Calculated properties

[PET-OMat-S (machine-learned potential)] KCuH3 (space group No. 221): longitudinal wave speed c_L in a polycrystal = 5.708 km/s, v_t (polycrystal) = 3.461 km/s, Debye temperature (elastic) = 522.9 K
[rigid-ion Morse (force field)] MgZn5O6 (space group Cm), -0.8% biaxial strain in the (001) plane: atomic volume = 12 Å³/atom
[DFT-PBE] FeCoPtNi (space group No. 47), biaxial ε_∥ = -2%, (001) plane: computed band gap = 0.0 eV
[DFT (LDA)] B1 indium(III) nitride, using the ScN cell parameters: G_VRH = 157.8 GPa, Hill Young's modulus E_H = 409.9 GPa, C11 = 581.3 GPa, C12 = 219.0 GPa, C44 = 143.9 GPa
[DFT-PBEsol] K3TaO8 (space group No. 121): atomic volume = 15 Å³/atom
[DFT-PBE] HfTiWN3 (space group No. 156): ΔE_f = -1.1 eV atom⁻¹
[DFT-PBEsol] HfSSe, two-dimensional crystal: CBM depth below vacuum = 5.0 eV
[DFT-PBE] zinc thiochromite (space group No. 227), using the CdCr2S4 cell parameters: computed band gap = 0.4 eV
[DFT-PBE] In2GaAlS6 (space group No. 187), under 0.5 GPa: direction-averaged hole mass m_h (harmonic mean) = 0.819 m_e
[DFT-r2SCAN] Ta3Mo2VC6 (space group Pm) (remark: doubtful: it includes the strain energy of another functional's geometry): ΔE_f = -0.4 eV atom⁻¹
[DFT-PBE] FePtNi4 (space group No. 156), biaxial ε_∥ = +0.5%, (0001) plane: magnetic moment = 0.9 μB/atom
[MACE-MPA-0+D3(BJ) (machine-learned potential)] Ba2Ta2O7 (space group No. 227): ΔE_f = -3.1 eV atom⁻¹
[Tersoff (force field)] wurtzite gallium(III) arsenide (space group No. 186), under uniaxial strain of -2.4% in the [1-100] direction, other dimensions fixed (remark: without LO-TO splitting): highest-frequency Γ mode without LO–TO splitting = 361 cm-1 [lab value: GaAs (P63mc): highest zone-centre phonon = 267 cm⁻¹ (nanostructure, Raman scattering at room temperature)]
[PET-OMat-S (machine-learned potential)] TiCoNiSi3 (space group R3m): min. optical phonon freq. at Γ (imag. as negative) = 141.8 cm-1
[DFT (LDA)] RuGe (space group No. 194), wurtzite starting geometry: ΔE_f = 0.3 eV atom⁻¹
[optB88-vdW] ordered TiCl1.5I1.5 (space group No. 38), under uniaxial strain of +1% in the [100] direction, other dimensions fixed: magnetic moment = 0.0 μB/atom
[DFT-r2SCAN] PbSc2B2O7 (space group No. 155): cell parameter a = 5.173 angstrom, unit-cell parameter c = 26.15 angstrom, ρ = 3.541 g/cc, mean distance to the closest neighbouring atom = 1.608 angstrom, distance from lead to the closest atom in its first coordination shell = 2.589 angstrom, longest Pb–X distance (X = first-shell neighbor) = 2.589 angstrom
[DFT (LDA)] VSn2S6 (space group No. 164) (remark: doubtful: it includes the strain energy of another functional's geometry): ΔE_f = -0.6 eV atom⁻¹
[DFT-PBE] RuIr (space group No. 123): computed band gap = 0.0 eV
[DFT-r2SCAN] KAuS (space group Cmcm), -2.4% uniaxial strain along [001]: m_e* = 0.46 m_e
[DFT-PBE] EuGa2S2Se2 (space group Pm), +1.5% biaxial strain in the (001) plane: longest Se–X distance (X = first-shell neighbor) = 2.484 angstrom, (001) out-of-plane strain = -0.721 %
[DFT (LDA)] SnGeSSe (space group No. 160): min. optical phonon freq. at Γ (imag. as negative) = 67.40 cm-1
[SevenNet-l3i5 (machine-learned potential)] ordered Sn0.5Si0.5C (space group No. 186): min. optical phonon freq. at Γ (imag. as negative) = 78.88 cm-1
[PET-OMAD-S (machine-learned potential)] MgCd3O4 (space group P3m1), +1% uniaxial strain along [0001]: atomic volume = 15 Å³/atom